Simulation summary

## C12H10Br2CdN2O4 (P-1, No. 2)
rVV10 results
lowest optical phonon at the zone centre (negative if imaginary): 21.12 cm⁻¹

## 1T-HfSe2 (P-3m1), +3% uniaxial strain along [0001]
rev-vdW-DF2 results
mean electron effective mass: 0.41 m_e

## tetragonal PtS, +1.5% biaxial strain in the (001) plane
r2SCAN results
volume: 19 Å³/atom
experimental value: unstrained PtS (P42/mmc): volume 18.36 Å³/atom (diffraction)

## Ba2SiO4 (P21/m), -3.6% biaxial strain in the (100) plane
HSE06 results
lattice constant a: 6.039 Å
lattice constant b: 5.517 Å
lattice constant c: 7.498 Å
density: 5.006 g/cm³
mean distance to the nearest neighbour: 1.919 Å
shortest distance from Si to its first shell of neighbours: 1.628 Å
experimental value: unstrained Ba2SiO4 (Pnma): density 5.4 g/cm³